crystal	symmetry	case	method	remark	calculated band gap [eV]	experiment
WF$_{3}$	#12	+0.8% biaxial strain in the (001) plane	optB86b-vdW	-	0.54	-
CuO	#131	+3% biaxial strain in the (100) plane	HSE06	-	0.00	-
ZrSnO$_{4}$	#65	-	r2SCAN	-	2.81	-
V4CN3	P2/m	-	PBEsol+DMFT	-	0.00	-
Al$_{4}$N$_{3}$P	#215	+0.75% biaxial strain in the (001) plane	HSE06	-	0.56	-
ordered Mg$_{0.5}$Hg$_{0.5}$O	#166	-	optB88-vdW	-	1.61	-
ordered GaP$_{0.25}$Sb$_{0.75}$	#115	-	HSE06	-	0.86	-
Ag$_{2}$ZnSiSTe$_{3}$	#8	on the lattice of Ag2CdSiSTe3	HSE06	-	0.88	-
Zn$_{3}$Ag	#187	-	HISS	-	0.00	Ag0.25Zn0.75 (alloy, P63/mmc): band gap = 0 eV (a metal, no gap)
L12 Pt3In	Pm-3m	-	vdW-DF	-	0.00	band gap = 0 eV (Cu3Au type, a metal, no gap)
NbCrCo	#74	at 6 GPa	HSE06	-	0.00	-
InAl$_{7}$N$_{5}$AsP$_{2}$	#6	-1% uniaxial strain along [010]	HSE06	-	0.27	-
GaAs	-	+0.75% shear strain between [110] and [001]	PBEsol	-	0.39	unstrained GaAs (ZnS type, F-43m): band gap = 1.35 eV (298 K)
half-Heusler TiPtGe	#216	-	HSEsol	-	1.62	-
ordered Rb$_{0.5}$K$_{0.5}$HCl$_{2}$	#97	-	DD-RSH-CAM+SOC	-	9.02	-
ordered LaZn$_{0.5}$Hg$_{2.5}$Si	#38	-	HSE06	-	0.00	-
Mg$_{2}$CuGaSe$_{4}$	#121	-	HSE06	-	2.22	-
C54 RuAl$_{2}$	-	+1% biaxial strain in the (100) plane, other dimensions held	HSE06	-	0.53	unstrained RuAl2 (Fddd): band gap = 0.3 eV (polycrystal, 95% dense, Arrhenius fit of resistivity above 500 K)
Ba$_{2}$Mn$_{2}$FeCoP$_{4}$	#21	-	PBEsol+SOC	-	0.00	-
Zr$_{5}$TaAu$_{2}$	#115	-	r2SCAN	-	0.00	-
Ti$_{3}$VW$_{2}$Rh$_{3}$Ga$_{3}$	#44	-	HISS	not the ground state	0.00	-
NiAs-type TiS	-	-2.4% uniaxial strain along [1-100]	HSE06	-	0.00	-
MgGa$_{2}$Se$_{4}$	#111	-	PBEsol+D3	-	1.29	MgGa2Se4 (defect chalcopyrite-like, tetragonal, I-4): band gap = 2.96 eV (powder, 300 K, UV-Vis-NIR diffuse reflectance)
ScYN$_{2}$	#59	-	revPBE0+SOC	-	1.64	-